When monoclinic Rh7In3 (C2/m) is calculated with hybrid DFT (HSE06) (remark: doubtful: it includes the strain energy of another functional's geometry), the ΔE_f is -0.32 eV atom⁻¹.
When monoclinic NiV2Se6 (C2/m) is calculated with r2SCAN+D3(BJ), the ΔE_f is -0.60 eV atom⁻¹.
When trigonal Mn3Rh2Pt (P-3m1) is calculated with PET-OMat-S (machine-learned potential), the ΔE_f is -0.28 eV atom⁻¹.
We ran hybrid DFT (HSE06) on CoCu3Ni (Cm) (remark: doubtful: the cell isn't fully relaxed) and found that its ΔE_f is 0.01 eV atom⁻¹.
When trigonal Fe2Al (P-3m1) is calculated with MACE-MPA-0 (machine-learned potential), the ΔE_f is -0.23 eV atom⁻¹.
We ran r2SCAN-L on Sc8MgZn3Ga4 (Pm-3m) (remark: doubtful: it includes the strain energy of another functional's geometry) and found that its ΔE_f is -0.48 eV atom⁻¹.
We ran r2SCAN+rVV10 on Ge3Sn3Si2 (Cm) (remark: doubtful: it includes the strain energy of another functional's geometry) and found that its ΔE_f is 0.06 eV atom⁻¹.
When rhombohedral Mg3V2O8 (R-3m) is calculated with DFT (LDA) (remark: doubtful: it includes the strain energy of another functional's geometry), the ΔE_f is -2.77 eV atom⁻¹.
When orthorhombic Fr2TeS2 (Cmc21) is calculated with hybrid DFT (HSE06), the ΔE_f is -0.84 eV atom⁻¹.
When roquesite (CuInS2) is calculated with DFT-PBEsol, the ΔE_f is -0.52 eV atom⁻¹. Experimentally, CuInS2 (I-42d) has a formation enthalpy of -221.7 kJ/mol.
When Nb4N5 (I4/m) is calculated with hybrid DFT (HSE06) (remark: doubtful: it includes the strain energy of another functional's geometry), the ΔE_f is -1.14 eV atom⁻¹.
We ran MACE-MPA-0 (machine-learned potential) on tetragonal MgMnGe (P4/nmm) and found that its ΔE_f is -0.20 eV atom⁻¹.
When Al4PAsSb2 (Amm2) is calculated with DFT (LDA) (remark: doubtful: it includes the strain energy of another functional's geometry), the ΔE_f is -0.29 eV atom⁻¹.
When MgGaAlS3Te (P1) is calculated with PET-OMat-S (machine-learned potential), the ΔE_f is -0.90 eV atom⁻¹.
When trigonal Bi5SbS4Te5 (P3m1) is calculated with DFT (LDA), the ΔE_f is -0.28 eV atom⁻¹.
When hexagonal Sc3NiAl3Si2 (P-62m) is calculated with DFT (r2SCAN), the ΔE_f is -0.78 eV atom⁻¹.
When tetragonal Ti8MoWRh6 (I4/mmm) is calculated with DFT-PBEsol, the ΔE_f is -0.62 eV atom⁻¹.
We ran DFT-PBEsol on monoclinic SrNi2In2 (C2/m) and found that its ΔE_f is -0.27 eV atom⁻¹.
We ran PET-OMat-S (machine-learned potential) on NbW3Mo2 (Imma) and found that its ΔE_f is -0.06 eV atom⁻¹.
We ran hybrid DFT (HSE06) on tetragonal AuInSn (P42/mmc) and found that its ΔE_f is -0.18 eV atom⁻¹.
When Sc2Se (Pnma) is calculated with PET-OMat-S (machine-learned potential), the ΔE_f is -1.01 eV atom⁻¹.
When orthorhombic CdHg2SeTe2 (Cmc21) is calculated with DFT (r2SCAN), the ΔE_f is -0.35 eV atom⁻¹.
When Y2Cu2GeSn (P3m1) is calculated with r2SCAN+SOC (remark: doubtful: it includes the strain energy of another functional's geometry), the ΔE_f is -0.70 eV atom⁻¹.
We ran rVV10 on RhTeBr (C2/m) and found that its ΔE_f is -0.55 eV atom⁻¹.
When Ti7Sn4 (R-3m) is calculated with DFT-PBEsol, the ΔE_f is -0.39 eV atom⁻¹.
We ran vdW-DF2 on W2MoCrC4 (P-62m) (remark: doubtful: it includes the strain energy of another functional's geometry) and found that its ΔE_f is 0.14 eV atom⁻¹.
When Mg4AsSe2I (I-4) is calculated with PET-OMat-S (machine-learned potential), the ΔE_f is -0.97 eV atom⁻¹.
We ran hybrid DFT (HSE06) on BiGaSe3 (P21/m) and found that its ΔE_f is -0.47 eV atom⁻¹.
We ran hybrid DFT (HSE06) on trigonal Pd7Ag2 (P-31m) (remark: doubtful: it includes the strain energy of another functional's geometry) and found that its ΔE_f is -0.05 eV atom⁻¹.
When cubic Ti6InGaSe (F-43m) is calculated with WC (remark: doubtful: it includes the strain energy of another functional's geometry), the ΔE_f is -0.33 eV atom⁻¹.
We ran DFT-PBEsol on orthorhombic Au12In3Sb (Fmm2) and found that its ΔE_f is -0.10 eV atom⁻¹.
When a 2D sheet of monoclinic CuAlTe2 (Pm) (thickness 1 layer) is calculated with r2SCAN+D3(BJ), the ΔE_f is -0.25 eV atom⁻¹.